## In6S7 (P21/m), -0.8% uniaxial strain along [010]
DFT-HSE06 results
calculated Eg: 0.83 eV
experiment: unstrained In6S7 (P21/m): band gap = 0.64 eV (single crystal, electrical conductivity and Hall coefficient against temperature)

## LaPt4Si (Cmmm), on the lattice of LaNi4Si
DFT-r2SCAN results
calculated Eg: 0.00 eV

## cubic Cs2CuTlF6 (Fm-3m)
DFT-PBEsol results
calculated Eg: 0.00 eV

## orthorhombic CaTi2O4 (Cmcm), +0.5% biaxial strain parallel to (001)
DFT-r2SCAN results
calculated Eg: 0.00 eV

## trigonal Ni2Cu3 (P-3m1)
DFT-PBEsol results
calculated Eg: 0.00 eV

## super-tetragonal BiFeO3, +1.2% [110] uniaxial strain
B3PW91 results
remark: doubtful: the step to a band edge, which was taken from another method's bands, may not hold here
calculated Eg: 3.46 eV

## orthorhombic C26H18N4Ni (Cmc21), P = 1.5 GPa
DFT-HSE06 results
calculated Eg: 2.09 eV

## cubic MgPtNiIn (F-43m), +2% [111] uniaxial strain
DFT-HSE06 results
calculated Eg: 0.00 eV